Simulation summary

In3GaTe2Se2 in P3m1 | PBE+D3(BJ) | lattice constant a: 4.110 Å | lattice constant c: 16.74 Å | density: 5.608 g/cm³ | mean distance to the nearest neighbour: 2.692 Å | shortest distance from Ga to its first shell of neighbours: 2.618 Å | longest distance from Ga to its first shell of neighbours: 2.693 Å
Al₄Fe₄Ti₃ in Immm | DFT (PBE) | net moment: 0.01 μB/atom
cubic TiBaO₃, at 3 gigapascals | DFT (PBE) | volume: 12.8 Å³/atom; vs lab value: TiBaO3 (Pm-3m) at ambient pressure: volume = 12.89 Å³/atom (diffraction)
FeCoPt in P3m1 | r2SCAN meta-GGA | net moment: 1.71 μB/atom
ordered GaP₀.₅As₀.₅ in P3m1, (0001) in-plane biaxial strain of +1.6% | GFN1-xTB (tight binding) | energy relative to the unstrained cell: 5.107 meV/atom | mean in-plane stress, positive in tension: 2.142 GPa
Ge₂CSe₆ in C222, at 3 gigapascals | DFT (PBE) | volume: 28.5 Å³/atom
rutile GeO₂ in P4₂/mnm | r2SCAN meta-GGA | elastic constant C33: 613.6 GPa | elastic constant C44: 161.4 GPa | Poisson's ratio (Hill average): 0.265 | longitudinal speed of sound in a polycrystal: 8.750 km/s | transverse speed of sound in a polycrystal: 4.946 km/s | elastic Debye temperature: 775.7 K; vs lab value: C33 = 599.4 GPa (single crystal, ultrasonics), C44 = 161.5 GPa (rutile structure, 298 K), Poisson's ratio = 0.256 (rutile, 293 K, Hill average of single-crystal elastic constants, ultrasonic pulse), longitudinal speed of sound = 8.56 km/s (rutile, 293 K, Hill average of single-crystal elastic constants, ultrasonic pulse), transverse speed of sound = 4.9 km/s (rutile, 298 K), Debye temperature = 870 K (tetragonal)
post-perovskite Ga₂O₃ | GFN1-xTB (tight binding) | volume: 10.3 Å³/atom; vs lab value: Ga2O3 (C2/m): volume = 10.44 Å³/atom (273 K, diffraction)
Na2MnCoAs2 in P-4m2 | MACE-MPA-0 (machine-learned potential) | volume: 18.6 Å³/atom
P₃Sb in Pm | DFT-LDA | density of states within about 0.2 eV of the Fermi level: 0.213 states/eV per atom
Mo₂WNb₂ in R3̄m, (0001) in-plane biaxial strain of -1% | r2SCAN meta-GGA | volume: 16.4 Å³/atom
Al₅Mg₂ in I4/mmm, lattice fixed to that of In₂Al₅ | DFT (PBE) (remark: doubtful: the cell isn't fully relaxed) | density of states within about 0.2 eV of the Fermi level: 0.395 states/eV per atom
NiW in P4/mmm, (001) in-plane biaxial strain of -1.2% | r2SCAN meta-GGA | calculated band gap: 0.00 eV
CuPb₂Tl₂O₆ in I4/mmm, at 2.5 gigapascals | DFT (PBE) | volume: 15.1 Å³/atom
Ti₃Sr₄O₁₀ in I4/mmm | DFT (PBEsol) | volume: 12.5 Å³/atom
NbTa₂K₃O₉ in P4/mmm | DFT (PBEsol) | shear modulus (Hill average): 125.8 GPa | Young's modulus (Hill average): 311.6 GPa | elastic constant C11: 442.1 GPa | elastic constant C12: 77.32 GPa | elastic constant C13: 77.26 GPa
Rb2NaFeF6 in Fm-3m | HSE06 hybrid DFT | net moment: 0.50 μB/atom
ordered Cd₀.₅Zn₀.₅Se in P4̄m2 | DFT (PBE) | volume: 26.8 Å³/atom
CaSnO3 in R-3 | DFT (PBE) (remark: doubtful) | hole mass (harmonic mean over directions): 2.237 m_e
PtTe in Fm3̄m | PET-OMat-S (machine-learned potential) | volume: 21.7 Å³/atom; vs lab value: PtTe (P63/mmc): volume = 19.93 Å³/atom (diffraction)
Mg₂SiO₄ in P3̄m1, input structure in space group P3̄m1 | SevenNet-l3i5 (machine-learned potential) | energy of formation: -2.75 eV/atom; vs lab value: Mg2SiO4 (Pnma): formation enthalpy = -2176.9 kJ/mol, or -3.2232 eV/atom (single crystal, 298.15 K, HF solution calorimetry)
SnGeO4 in Pmn21 | DFT (PBE) | calculated band gap: 0.67 eV
TiO₂ in P4₂/nmc, at 4 gigapascals | DFT (PBE) | calculated band gap: 2.41 eV; vs lab value: TiO2 (phase not stated) at ambient pressure: band gap = 3.03 eV (0 K, direct)
BAs, isolated sheet | DFT (PBEsol) | electron affinity: 4.22 eV
PbGeSSe in Pm | rev-vdW-DF2 | lattice constant a: 4.384 Å | lattice constant b: 4.040 Å | lattice constant c: 11.36 Å | density: 6.453 g/cm³ | mean distance to the nearest neighbour: 2.648 Å | β of the conventional cell: 90.00 °
YLaCF in R3m | SevenNet-l3i5 (machine-learned potential) | energy of formation: -1.56 eV/atom
Al₂PBi in R3m, lattice fixed to that of Al₂PSb | DFT (PBEsol) | density of states at the Fermi level: 0.053 states/eV per atom
Sc2Ni2N3I3 in P-6m2 | PET-OMat-S (machine-learned potential) | lowest optical phonon at the zone centre (negative if imaginary): -251.2 cm⁻¹
Ga₃InTeSe₃ in P3m1, sheared by +3.6% between the [11̄00] and [112̄0] axes | PBE+D3(BJ) (remark: doubtful: the gap is so narrow that the bands may be inverted) | mean electron mass: 0.07 m_e
PbMgI4 in R-3m | DFT-LDA (remark: doubtful: it includes the strain energy of another functional's geometry) | energy of formation: -0.93 eV/atom
In2Al3BN6 in P3m1, on the lattice of Ga2Al3BN6 | revPBE | hole mass (harmonic mean over directions): 0.903 m_e
Pd₂PBr in P6̄m2 | rev-vdW-DF2 (remark: doubtful) | density of states within about 0.4 eV of the Fermi level: 0.686 states/eV per atom